TaNb2Mn (No. 71) by HISS => volume 16.1 Å³ per atom
ordered Sn0.625Si0.375 (No. 8) by HSE06 hybrid DFT => volume 29.0 Å³ per atom
Bi2O2Se (No. 139), pressurized to 2.5 GPa by GGA-PBEsol => volume 17.7 Å³ per atom [measured: Bi2O2Se (I4/mmm) at ambient pressure: volume = 18.49 Å³/atom (diffraction)]
SrMg2Ag3 (No. 191) by MACE-MPA-0 (machine-learned potential) => volume 23.6 Å³ per atom
Sr2HfPtO6 (C2/m), -1.5% biaxial strain in the (001) plane by SevenNet-l3i5 (machine-learned potential) => volume 13.1 Å³ per atom
Mg3Y6Al2In (No. 71) by MS0 => volume 25.3 Å³ per atom
Sc2Cu2C (No. 166) by r2SCAN meta-GGA => volume 15.3 Å³ per atom
AgZnPO4 (I-4) by MACE-MPA-0 (machine-learned potential) => volume 14.5 Å³ per atom [measured: AgZnPO4 (P21/c): volume = 14.08 Å³/atom (296 K, diffraction)]
LiRuF6 (No. 149), +1% equibiaxial strain in (11-20) by CHGNet 0.3.0 (machine-learned potential) => volume 13.0 Å³ per atom
ZrSi2 (No. 63), uniaxial [100] strain of +3% by GGA-PBEsol => volume 16.5 Å³ per atom [measured: unstrained ZrSi2 (Cmcm): volume = 16.71 Å³/atom (diffraction)]
InAl3As3P (No. 6) by HSE06 hybrid DFT => volume 23.5 Å³ per atom
IrN2 (P21/c), +0.75% uniaxial strain along [100] by GAM => volume 9.5 Å³ per atom
Sc6YInO12 (R-3) by GGA-PBEsol => volume 12.3 Å³ per atom
ordered Ga0.4Al0.6N (No. 160), -2.4% equibiaxial strain in (0001) by GGA-PBEsol => volume 10.4 Å³ per atom
TiMoSi3C5 (No. 156), -1% equibiaxial strain in (0001) by PET-OMat-S (machine-learned potential) => volume 11.4 Å³ per atom
NbPd6Sb (No. 123) by r²SCAN+SOC => volume 15.8 Å³ per atom
ordered Mg0.2Zn0.8Se (No. 119), -1.5% equibiaxial strain in (001) by PET-MAD-S 1.6 (machine-learned potential) => volume 23.1 Å³ per atom
AlBN2 (No. 115), pressurized to 2.5 GPa by r²SCAN-L => volume 8.0 Å³ per atom
Zr5MoC2N4 (No. 187) by OFR2 => volume 11.9 Å³ per atom
Tl2ZnF4 (I4/mmm) by GGA-PBEsol => volume 16.6 Å³ per atom
ordered In0.2Al0.8Sb (No. 82) by GGA-PBEsol => volume 30.3 Å³ per atom
TaNi2Si2 (No. 139) by r2SCAN meta-GGA => volume 12.6 Å³ per atom
Cu3PSe4 (P-43m) by vdW-DF3-opt1 => volume 20.4 Å³ per atom [measured: Cu3PSe4 (Pmn21): volume = 20.45 Å³/atom (diffraction)]
BeTe (No. 136) by MS-B86bl => volume 24.1 Å³ per atom
Sr3Ca3SnS8 (No. 166), uniaxial [11-20] strain of -3% by PET-OMAD-S (machine-learned potential) => volume 25.1 Å³ per atom
wolframite-type MgMoO4, -2.4% equibiaxial strain in (001) by r2SCAN meta-GGA => volume 10.5 Å³ per atom [measured: unstrained MgMoO4 (C2/m): volume = 13.23 Å³/atom (293 K, diffraction)]
AlGa3N3As (No. 8) by HSE06 hybrid DFT => volume 13.6 Å³ per atom
Ba2Mn2FeCoP4 (C222), at 3 GPa by r2SCAN meta-GGA => volume 17.4 Å³ per atom
MnGa (Cmcm) by HSE06 hybrid DFT => volume 16.1 Å³ per atom
NiCuGaAl (No. 216) by r²SCAN+rVV10 => volume 12.2 Å³ per atom
MgAgAs-type ScAuSn, pressurized to 4 GPa by HSE06 hybrid DFT => volume 21.7 Å³ per atom [measured: ScAuSn (F-43m) at ambient pressure: volume = 22.04 Å³/atom (diffraction)]
BaIrF6 (No. 166) by r2SCAN meta-GGA => volume 14.7 Å³ per atom [measured: BaIrF6 (R-3): volume = 14.38 Å³/atom (293 K, diffraction)]